## Sc8InGaAl2N12 in P-1, -4.5% biaxial strain in the (001) plane
r²SCAN results
remark: without LO-TO splitting
highest Γ-point phonon frequency: 784 cm-1

## Na5LiF6 in C2/m, -1% uniaxial strain along [100]
PBE results
volume: 12.1 Å³/atom

## Mo3CrS4Se4 in P3m1
rVV10 results
remark: doubtful
C44: 13.09 GPa
Poisson's ratio (Voigt–Reuss–Hill average): 0.248

## Co2HfSi2 in I4/mmm, -1.6% biaxial strain in the (001) plane
MACE-MPA-0 (machine-learned potential) results
volume: 13.3 Å³/atom

## cotunnite-type SnCl2 in Pnma
PBEsol results
density ρ: 4.153 g/cm³
average nearest-neighbor distance: 2.699 Å
unit cell dimension a: 7.647 Å
b lattice parameter: 4.311 Å
c lattice constant: 9.198 Å
mean Sn-site bond distance (CN = 7): 2.928 Å
observed: density 3.95 g/cm³ (given as specific gravity), a = 7.793, b = 4.43, c = 9.207 Å (diffraction, on the paper's own axes)

## indium(III) nitride in P-6m2
PBE results
density ρ: 7.856 g/cm³
average nearest-neighbor distance: 2.393 Å
unit cell dimension a: 3.265 Å
c lattice constant: 2.950 Å
minimum nearest-neighbour distance for In: 2.393 Å
observed: InN (P63mc): density 6.89 g/cm³ (298 K, Archimedean displacement)

## W6ZnSiSe6 in P-6
PET-OMAD-S (machine-learned potential) results
remark: without LO-TO splitting
highest Γ-point phonon frequency: 250 cm-1

## cassiterite (stannic oxide), +2% biaxial strain in the (001) plane, other dimensions held
PBE results
remark: without LO-TO splitting
highest Γ-point phonon frequency: 661 cm-1
observed: unstrained SnO2 (rutile, P42/mnm): highest zone-centre phonon 779.2 cm⁻¹ (powder, Raman)

## B2 CoFe in Pm-3m, at 1.5 GPa
PBEsol results
unit cell dimension a: 2.805 Å
density ρ: 8.638 g/cm³
average nearest-neighbor distance: 2.429 Å
shortest bond length from Co to its first coordination sphere: 2.429 Å
longest Co–neighbour distance in the first coordination sphere: 2.429 Å
volumetric strain: -0.667 %
observed: CoFe (CsCl type, Pm-3m) at ambient pressure: a = 2.857 Å; CoFe (wairauite, Pm-3m) at ambient pressure: density 8.23 g/cm³ (calculated from X-ray cell)

## Al4Hf2C5 in R-3m
PBEsol results
enthalpy of formation: -0.43 eV per atom

## PtAu4 in Im-3m
PBEsol results
enthalpy of formation: 0.47 eV per atom

## Hf3VO8 in C2/m
HSE03 results
largest on-site spin moment: 0.827 μ_B